Computed values

Pt2GeSi in Pmc21 (+1.5% biaxial strain in the (001) plane, other dimensions held) was studied in DFT (PBEsol), where its electronic DOS in a window of about ±0.2 eV centered on the Fermi energy equals 0.265 states/eV per atom.

IrRhCo8 in P3m1 was studied in MACE-MPA-0 (machine-learned potential), where its atomic volume equals 11.9 Å3/atom.

Nb2AsP in Cm (-1% uniaxial deformation along [100]) was studied in DFT (PBE), where its calculated Eg equals 0.00 eV.

Within PET-MAD-S 1.6 (machine-learned potential), MgPbF4 in Pmn2_1 (remark: doubtful: it includes the strain energy of another functional's geometry) is found to have a heat of formation of -3.06 eV per atom.

WC-type MoN in P-6m2 (-2% uniaxial strain along [1-100]) was studied in DFT (PBE), where its electronic DOS in a window of about ±0.2 eV centered on the Fermi energy equals 0.554 states/eV per atom, its ⟨vF⟩ equals 6.233 10⁵ m/s, its E_strain equals 6.988 meV/atom and its longitudinal stress in uniaxial tension (+) or compression (−) equals -10.90 GPa.

GaPO4 in C2221 was studied in DFT (PBEsol), where its direction-averaged hole mass mh (harmonic mean) equals 3.621 mₑ.

Within DFT (PBE), W2CuAl5 in P4/mmm (+0.8% uniaxial deformation along [100]) is found to have an electronic DOS in a window of about ±0.2 eV centered on the Fermi energy of 0.119 states/eV per atom, an E_strain of 0.521 meV/atom and a longitudinal stress in uniaxial tension (+) or compression (−) of 1.437 GPa.

GeSi3 in R3m (biaxially strained by -2% in the (0001) plane) was studied in PET-OMat-S (machine-learned potential), where its lowest Γ-point phonon frequency excluding acoustic modes (imaginary reported as negative) equals 93.85 cm-1.

Within DFT (PBEsol), a sheet of TaWS4 is found to have an electronic DOS in a window of about ±0.2 eV centered on the Fermi energy of 0.407 states/eV per atom.

Nb3Br8 in R-3m (biaxially strained by +1% in the (0001) plane) was studied in PBE+D3(BJ), where its a-axis length equals 7.125 Å, its c-axis length equals 38.37 Å, its theoretical density equals 5.422 g/cm3, its nearest-neighbor distance averaged over all atoms equals 2.625 Å, its min. Nb–1NN distance equals 2.565 Å and its maximum first-shell Nb–neighbour separation r_max equals 2.880 Å. In experiments on unstrained Nb3Br8 (R-3m), a = 7.08, c = 38.975 Å (diffraction). In experiments on unstrained Nb3Br8 (β, R-3m), the density is 5.404 g/cm³ (X-ray density).

A sheet of TaSnSe4 (-1.5% uniaxial strain along a shortest lattice vector) was studied in DFT (PBEsol), where its in-plane transverse strain equals 0.444 %.

Within LAK, CdSnO3 in C2/m (biaxially strained by -3% in the (001) plane) is found to have an electron effective mass of 0.22 mₑ.